DFT results

Compound & Symmetry & Case & Method & Remark & Result & observed \\
\hline
Pb$_3$ZrTi$_2$O$_9$ & P4/mmm & - & MACE-MPA-0 (machine-learned potential) & - & atomic volume 13.4 Å³ per atom & - \\
Al$_4$TeSe$_2$S & R3m & - & r²SCAN+D4 & - & conduction-band effective mass 0.42 m₀ & - \\
Si2GeSn & P3m1 & - & LDA+SOC & without LO-TO splitting & highest phonon wavenumber at q = 0 (without LO–TO splitting) 447 cm-1 & - \\
La$_2$WO$_6$ & P2$_1$2$_1$2$_1$ & uniaxial strain ε = +2% along [010] & PBE0@PBE & - & computed energy band gap 5.90 eV & - \\
Sr$_2$TiNbO$_6$ & P4/mmm & - & PET-MAD-S 1.6 (machine-learned potential) & - & atomic volume 12.6 Å³ per atom & - \\
AuCuSn$_2$ & P$\bar{3}$m1 & -1.6% (0001) biaxial strain & LDA & - & density of states N(E) averaged over approximately E$_F$ ± 0.2 eV 0.306 states/eV per atom; mean Fermi speed 11.64 10⁵ m/s; strain energy 5.937 meV atom⁻¹; average of the two in-plane principal stresses (tension taken as positive) -3.124 GPa & - \\
Sn2Ge3Si3 & Cm & - & GLLB-SC & doubtful & conduction-band effective mass 0.13 m₀ & - \\
Pb$_4$ZnS$_4$Se & Cm & - & PET-OMat-S (machine-learned potential) & - & compression modulus 26 GPa & - \\
FeBiI & Pmn21 & - & PBE & - & density of states N(E) averaged over approximately E$_F$ ± 0.2 eV 0.644 states/eV per atom; spin polarisation near the Fermi level -46.17 %; highest spin magnetic moment among all atomic sites 1.926 μB & - \\
SnPtSe$_4$ & - & sheet, under an in-plane biaxial strain of +2% & LDA & - & electron affinity (EA) 4.91 eV & - \\
K$_2$Hg$_3$Pb$_2$S$_8$ & C2 & - & PET-OMat-S (machine-learned potential) & - & compression modulus 14 GPa & - \\
VWSi$_4$ & C2/m & - & PET-MAD-S 1.6 (machine-learned potential) & - & G$_H$ 169.6 GPa; aggregate Young's modulus Y (VRH) 395.1 GPa & - \\
TiCoNi$_2$Al$_2$ & Amm2 & uniaxial [010] strain of +1.6%, laterally clamped & PBEsol & - & density of states N(E) averaged over approximately E$_F$ ± 0.2 eV 0.659 states/eV per atom; strain energy 2.822 meV atom⁻¹; uniaxial stress (+ tensile, − compressive) 4.772 GPa & - \\
SiO$_2$ & P1 & -1% (001) biaxial strain & LDA & - & computed E$_g$ (direct) 6.779 eV & unstrained SiO2 (P42/mnm): optical gap = 8.75 eV (single crystal, 290 K, optical absorption threshold) \\
Sr$_2$HfSnO$_6$ & I4/m & - & WC & doubtful & hole effective mass (harmonic mean over directions) 2.165 m₀ & - \\
Ni3Fe & R-3m & - & PBEsol & - & formation enthalpy -0.01 eV atom⁻¹ & - \\